Computed values

Calculations on a (100) slab of orthorhombic ZrNiGe (space group #62) (6.5-Å-thick slab) with GAM yield a N(E) within ~0.2 eV of EF of 0.815 states/eV per atom. Calculations on a (10-11) slab of hexagonal MnSn (space group #191) (7.4-Å-thick slab) with PBEsol yield a N(E) within ~0.2 eV of EF of 0.784 states/eV per atom, a spin polarisation of the electronic states near the Fermi level of -45.31 % and a highest spin moment of any atom of 3.385 μB. With HSE06, we obtain for hexagonal UPtAl (space group #189) a N(E) within ~0.2 eV of EF of 0.440 states/eV per atom, a spin polarisation of the electronic states near the Fermi level of 14.36 % and a highest spin moment of any atom of 2.057 μB. Measurements on it find an ordered moment of 1.18 μB (for U, 2 K, polarised neutron diffraction in 9.6 T). Calculations on a (10-10) thin film of VNi3 (thickness of about 8 Å, with substitution of the outermost Ni by Co) with PBEsol (remark: doubtful) yield a N(E) within ~0.2 eV of EF of 1.008 states/eV per atom, a spin polarisation of the electronic states near the Fermi level of -38.21 % and a highest spin moment of any atom of 1.371 μB. With HSE06, we obtain for a (110) slab of monoclinic ordered Ba0.5Sr1.5Zn (space group #12) (4.3-Å-thick slab) a N(E) within ~0.2 eV of EF of 0.994 states/eV per atom. With r2SCAN, we obtain for tetragonal MgNb2Ir3 (space group #123) a N(E) within ~0.2 eV of EF of 0.767 states/eV per atom. With SOGGA, we obtain for a (110) slab of tetragonal WPt2Cu (space group #123) (5.9-Å-thick slab) a N(E) within ~0.2 eV of EF of 0.582 states/eV per atom. With HSE06, we obtain for a (110) slab of cubic Y2IrNi (space group #225) (11.9-Å-thick slab) a N(E) within ~0.2 eV of EF of 0.437 states/eV per atom. Calculations on monoclinic Mg3Pt7 (space group #12) with PBEsol yield a N(E) within ~0.2 eV of EF of 0.633 states/eV per atom, a polycrystalline shear modulus in the Voigt-Reuss-Hill approximation of 80.98 GPa, a modulus of elasticity (Hill average) of 213.2 GPa, a ν_VRH of 0.316, a polycrystalline longitudinal sound velocity of 4.364 km s⁻¹ and a transverse elastic wave velocity in the polycrystal of 2.262 km s⁻¹. Calculations on a (100) slab of tetragonal ZrWCoSi2 (space group #119) (3.7-Å-thick slab) with PBEsol yield a N(E) within ~0.2 eV of EF of 0.870 states/eV per atom and a highest spin moment of any atom of 0.000 μB. With LDA, we obtain for a (110) slab of tetragonal Zr3Ti2Zn (space group #123) (8.6-Å-thick slab) a N(E) within ~0.2 eV of EF of 1.594 states/eV per atom. Calculations on a (010) slab of monoclinic Ti3InN (space group #12) (8.3-Å-thick slab) with r2SCAN yield a N(E) within ~0.2 eV of EF of 0.881 states/eV per atom. With HSE06, we obtain for a (110) thin film of Pt3Pd2 (roughly 8 Å in thickness, a {100} face of the cubic parent, outermost palladium substituted with nickel) a N(E) within ~0.2 eV of EF of 0.461 states/eV per atom, a spin polarisation of the electronic states near the Fermi level of -27.14 % and a highest spin moment of any atom of 1.571 μB. With r2SCAN+SOC, we obtain for a (110) slab of tetragonal Ag2Cu7 (space group #139) (7.7-Å-thick slab) a N(E) within ~0.2 eV of EF of 0.300 states/eV per atom. Calculations on a (100) slab of orthorhombic Zr2Co2Sn (space group #65) (7.8-Å-thick slab) with v2-sregTM yield a N(E) within ~0.2 eV of EF of 0.771 states/eV per atom. With optB86b-vdW, we obtain for tetragonal BaPd4Ge4 (space group #87) a N(E) within ~0.2 eV of EF of 0.312 states/eV per atom.